Simulation summary

When CdO in P42/mnm is calculated with r²SCAN, the cell volume per atom is 17.0 Å³ per atom. When CdO (Fm-3m) is measured, the volume is 12.94 Å³/atom (diffraction).